Computed values

r2SCAN gives Al5BN6 [P3m1] (at 7.5 GPa) a volume of 9.4 Å³ per atom. PBEsol predicts that YSc3GaN5 [R3m] has a calculated smallest direct gap of 1.144 eV. MACE-MPA-0 (machine-learned potential) gives the Li-Sr-Mg compound LiSr₄Mg [I422] (+3% biaxial strain in the (100) plane, other dimensions held) an energy relative to the unstrained cell of 7.623 meV/atom and a mean in-plane stress, positive in tension of 0.876 GPa. PBEsol gives Ag [Im-3m] a volume of 16.8 Å³ per atom. Experiment gives Ag (Fm-3m) a volume of 17.06 Å³/atom (diffraction). PBEsol predicts that TaVSe₅ (tantalum vanadium selenide) [I4mm] (at 1 GPa) has a volume of 35.4 Å³ per atom. rev-vdW-DF2 predicts that As1 Cd4 Cl2 P1 [Pm] (Pm order with 46% unlike pairs) has a volume of 29.4 Å³ per atom. PBEsol predicts that Pb2AsTaO6 [Amm2] (+2% uniaxial strain along [001], other dimensions held) has a mean distance to the nearest neighbour of 1.956 Å, a shortest distance from As to its first shell of neighbours of 1.792 Å and a longest distance from As to its first shell of neighbours of 1.792 Å. PBE predicts that ZrNiAl [P-62m] has a volume of 16.1 Å³ per atom. LDA predicts that LaZrBr₂ (lanthanum zirconium bromide) [R3m] (-0.5% biaxial strain in the (0001) plane) (remark: doubtful: the average over energy may be far from the value at the Fermi level itself, and can even change the other way) has a density of states within about 0.2 eV of the Fermi level of 1.101 states/eV per atom. PBEsol gives the Ba-Sr-Au compound BaSrAu₁₀ [P6/mmm] (+1.6% uniaxial strain along [0001], other dimensions held) (remark: doubtful: the k-mesh, or the interpolation on it, may be too coarse) a mean distance to the nearest neighbour of 2.898 Å, a shortest distance from Au to its first shell of neighbours of 2.817 Å and a longest distance from Au to its first shell of neighbours of 2.852 Å. PW91 gives SrIn₂S₄ (strontium indium sulfide) [Cccm] a hole mass (harmonic mean over directions) of 0.885 m_e. r²SCAN+rVV10 predicts that spinel MgNi₂O₄ has a magnetic moment of 0.29 μB per atom. HSE06@PBE gives Ge1 Te4 Zr1 [Cmc2₁] (+2.25% shear strain between [100] and [001]) a calculated band gap of 0.70 eV. As measured, Ge1 Te4 Zr1 (Cmc21) has an optical gap of 0.5 eV (roughly, an indirect gap, at room temperature, from a Tauc plot, on bulk flakes). PBEsol predicts that a sheet of BiSbTe3 has an ionization energy of 5.28 eV. PBEsol gives the Au-Ag-Zn compound AuAgZn₆ [R3̄m] (at 2.5 GPa) a volume of 14.0 Å³ per atom. revPBE+D3 gives chalcopyrite magnesium silicon arsenide a lowest optical phonon at the zone centre (negative if imaginary) of 77.60 cm⁻¹.